Within DFT (PBEsol), Li₂CdPbO₄ (P2/m) (remark: doubtful: it relaxed to a cell whose proportions differ from the given one's by over 8%) is found to have a volume of 12 Å³ per atom.
CuZnHgBTe4 (I-4) was studied in DFT (PBEsol), where its electron effective mass equals 0.06 electron masses.
orthorhombic distrontium germanide (in the Sr₂Si lattice) was studied in MS2, where its electron effective mass equals 0.24 electron masses.
DyEu₂Fe₆Sn₅ (Immm) was studied in PBE+U, where its formation energy equals -0.2 eV per atom.
La4CoNi3O10 (P-1) was studied in r2SCAN meta-GGA, where its formation energy equals -2.5 eV per atom.
Within HSE06 hybrid DFT, Na₄SeO₅ (I4) (in the Na₄TeO₅ lattice) is found to have a mean distance to the nearest neighbour of 1.971 Å and a mean distance from the Se site to its 5 nearest neighbours of 1.753 Å.
PtZnPb₂O₆ (R3) was studied in PET-OMat-S (machine-learned potential), where its bulk modulus equals 58 GPa.
Hf₂ZrNi₄As₄ (I4̄2m) (in the Hf₂ZrNi₄Sb₄ lattice) was studied in r2SCAN meta-GGA, where its calculated band gap equals 0.7 eV.
Nb₂Hf₂S₇Te (Pm) was studied in rVV10 (remark: without LO-TO splitting), where its highest zone-center phonon equals 361 cm⁻¹.
Within MACE-MPA-0 (machine-learned potential), IrZn₂Ge (P6₃/mmc) is found to have a bulk modulus of 139 GPa.
Within DFT (PBEsol), Hf₂FeCo₂ (Immm) is found to have a density of 12.18 g/cm³, a mean distance to the nearest neighbour of 2.437 Å, a lattice constant a of 3.740 Å, a lattice constant b of 5.020 Å, a lattice constant c of 7.710 Å and a mean distance from the Hf site to its 15 nearest neighbours of 2.930 Å.
Ru₈Ni (I4/mmm) was studied in HSE06 hybrid DFT, where its formation energy equals 0.2 eV per atom.
Within DFT (PBEsol), Sc₃CuAu (P2/m) (remark: without LO-TO splitting) is found to have a highest zone-center phonon of 252 cm⁻¹.
WP2 (I4/mcm) was studied in rev-vdW-DF2, where its volume equals 15 Å³ per atom. As measured, WP2 (Cmc21) has a volume of 14.64 Å³/atom (diffraction).
Within HISS, Mg₃RuPd₂InPb₂ (Amm2) (in the Mg₃RuPd₂InGe₂ lattice) (remark: doubtful) is found to have a density of states within about 0.2 eV of the Fermi level of 0.304 states/eV per atom.
Within DFT (PBEsol), Nb₇Ni (R3̄m) (in the Nb₇Pt lattice) is found to have a calculated band gap of 0.0 eV.